formula  space group  system  theory  remark  computed VBM–CBM gap [eV]  experiment
cubic SrHfO3  -  at a pressure of 5 GPa  PBE  -  3.83  SrHfO3 (cubic perovskite, Pm-3m) at ambient pressure: band gap = 6.1 eV
KH  Fm-3m  -  PBE+D3(BJ)  -  3.45  -
beta-Si3N4  -  input structure in space group P63/m  PBE0@PBE  -  6.49  Si3N4 (Fd-3m): band gap = 4.85 eV (powder, soft X-ray emission and absorption)
CdZn7S8  P3m1  +1.8% shear strain between [0001] and [1-100]  r2SCAN  -  2.15  -
WCoAl  P3112  -  PBE  -  0.00  -
ScBiO3  P63/mmc  -  r2SCAN+rVV10  -  2.09  -
In3GaP4  Cm  -1% biaxial strain in the (100) plane  PBE  -  0.53  In0.75Ga0.25P (P63mc): band gap = 1.6 eV (nanostructure, 10 K, photoluminescence assigned to band-to-band emission)
monoclinic Cd4S3Se  #6  -  PBE0  -  2.47  -
orthorhombic SrSnO3  #74  +1.5% biaxial strain parallel to (001)  PBE+D3(BJ)  -  1.32  unstrained SrSnO3 (perovskite, Pnma): optical gap = 4.06 eV
α-SnSe  #62  +1.5% strain applied along the [100] axis  GW (G0W0 from PBE)  doubtful: the k-points may have missed a band edge, or a crossing of bands  0.74  unstrained SnSe (orthorhombic GeS type, Pnma): band gap = 0.9 eV
SnO2  P6222  on the lattice of TiO2  HSE06  -  3.82  SnO2 (P42/mnm): band gap = 3.6 eV (n-type)
hexagonal HfN  #186  at a pressure of 5 GPa  LDA  -  0.00  HfN (Fm-3m) at ambient pressure: band gap = 0 eV (a metal, no gap)
Ti4SeS7  -  two-dimensional (2D) nanosheet, uniaxial strain εxx = +1.5%, x ∥ shortest lattice vector  HSEsol  doubtful: the cells may differ in a second way, such as a distortion that only some of them made, so their differences needn't come from the stated change  0.53  -
cubic PbSrTiZrO6  #216  lattice fixed to that of BaSrTiZrO6  HSE06  -  3.95  -
Y2O3  P21/m  +1.5% biaxial strain in the (010) plane, other dimensions held  PBE0@PBE  -  5.34  unstrained Y2O3 (Ia-3): band gap = 5.6 eV (approximate value)
NaCl-type KBr  -  -  r2SCAN+D4  -  5.11  band gap = 7.4 eV (rock salt, mostly low-temperature values)
orthorhombic MoVN2  #25  lattice fixed to that of NbVN2  LDA  -  0.00  -
hexagonal WMoSe4  #187  +2.4% biaxial strain parallel to (0001)  PBE+D3(BJ)  -  0.70  Mo0.5W0.5Se2 (monolayer, P63/mmc): optical gap = 1.57 eV (monolayer, 300 K, photoluminescence)
spinel ZnGa2O4  -  -  HSE06  -  4.33  -
monoclinic CdZn3O4  #6  -  PBE+D3(BJ)  -  0.36  CdZn3O4 (alloy, P63mc): band gap = 2.46 eV (film, near-band-edge luminescence)
orthorhombic TiSnO4  #65  -  HSE06  -  3.24  -
trigonal ScIn3O6  #164  -  HSEsol  -  2.54  -
trigonal Sc2Ge2Te5  #164  -  PBEsol0  -  1.66  -
tetragonal SnF4  #139  -  GW (G0W0 from PBE)  -  6.50  -